compound  space group  system  theory  remark  result  measured
CsScGeBr3Cl3  P1  -  DFT (PBEsol)  -  shear modulus (VRH average) 4.20 GPa; Young's modulus (Voigt–Reuss–Hill average) 11.47 GPa; Poisson's ratio (Voigt–Reuss–Hill average) 0.366; aggregate compressional wave velocity VP 2.518 km/s; shear sound speed (polycrystalline) 1.156 km/s  -
Bi1 Br1 Sr4 Te2  #139  -  hybrid DFT (HSE06)  -  a 6.666 Å; lattice parameter c 13.51 Å; density 4.950 g cm⁻³; average nearest-neighbor distance ⟨dNN⟩ 3.306 Å  -
A15 Ti3Pt  -  shear strain of +3% between the [001] and [110] directions  DFT (PBEsol)  without LO-TO splitting  highest Γ-point phonon frequency 313 cm-1  -
YRhBC  P4/nmm  -  PET-OMat-S (machine-learned potential)  -  V/N 13.4 Å^3/atom  -
Ga1 Zr2  #139  -  rSCAN  doubtful: it includes the strain energy of another functional's geometry  ΔHf -0.40 eV/atom  Ga1 Zr2 (I4/mcm): formation enthalpy = -160 kJ/mol (give or take 0.022, by direct synthesis calorimetry)
Pb2Cd2S3Te  R3m  -  HISS  -  theoretical band gap 1.27 eV  -
Ga1 Mg1 Ni2  #194  -  hybrid DFT (HSE06)  -  ΔHf -0.31 eV/atom  -
LiNbO3-type zinc metatitanate  -  ε_[1-100] = -1.6%, uniaxial  DD-RSH-CAM  -  theoretical band gap 5.81 eV  unstrained ZnTiO3 (R-3): band gap = 3.1 eV
BaPdInSn2  I4mm  -  SG4  -  density of states N(E) averaged over approximately EF ± 0.2 eV 0.367 states/eV per atom  -
ScSeF  Cmcm  -  optB86b-vdW  doubtful: it includes the strain energy of another functional's geometry  ΔHf -2.74 eV/atom  -
Au4 Pd1 Y1  #160  -  hybrid DFT (HSE06)  -  density of states N(E) averaged over approximately EF ± 0.2 eV 0.425 states/eV per atom  -
Ti5 W4  #164  in the V5W4 lattice  DFT (r2SCAN)  -  density of states N(E) averaged over approximately EF ± 0.2 eV 1.270 states/eV per atom  -
ordered Zr0.5Ti0.5Cl3  #225  -  SevenNet-l3i5 (machine-learned potential)  not the ground state  ΔHf -1.63 eV/atom  -
Ta2Fe3Mn  R-3m  -  AM05  -  magnetic moment per atom 0.92 μ_B/atom  -
Al1 S1 Se2 Te1 Tl1 Zn1  #1  -  rVV10  doubtful: it includes the strain energy of another functional's geometry  ΔHf -0.52 eV/atom  -
F1 Rb3 Te1  #221  ε_biax = +2% in the (001) plane  hybrid DFT (HSE06)  -  theoretical Eg (direct) 2.788 eV; strain-induced change in total energy 3.400 meV/atom; average in-plane stress (σxx + σyy)/2 (tensile > 0) 0.761 GPa  -
N2 S6 V1  #146  ε_biax = +0.75% in the (0001) plane  rVV10  without LO-TO splitting  highest Γ-point phonon frequency 696 cm-1  -
rock-salt tantalum carbide  -  ε_biax = -1.6% in the (110) plane  DFT (r2SCAN)  -  density of states N(E) averaged over approximately EF ± 0.2 eV 0.293 states/eV per atom; Fermi-surface average of vF 10.05 10⁵ m/s; ħω_p (directional average) 8.571 eV; ⟨ρλ⟩ (orientational average) 6.891 10⁻¹⁶ Ω m²; average in-plane stress (σxx + σyy)/2 (tensile > 0) -11.43 GPa  unstrained TaC (Fm-3m): plasma energy = 7.9 eV (fit to optical phase data)
ordered PbCdS1.5Se0.5  #166  -  DFT (PBEsol)  without LO-TO splitting  highest Γ-point phonon frequency 242 cm-1  -
emplectite CuBiS2  -  ε_[001] = -1.6%, uniaxial  DFT (r2SCAN)  without LO-TO splitting  highest Γ-point phonon frequency 322 cm-1  -
Al1 O2 S1 Y1  #99  in the BiAlO2S lattice  LMBJ  -  theoretical Eg (direct) 4.590 eV  -
ordered AuAlSe1.5Te0.5  #5  4 GPa  DFT (r2SCAN)  -  theoretical band gap 1.52 eV  -
Hf2Cr3Mn  R-3m  -  DFT (PBEsol)  -  bulk modulus B0 212 GPa  -
ordered PbGe0.5Si0.5S4  #12  -  r²SCAN+rVV10  -  ΔHf -0.17 eV/atom  -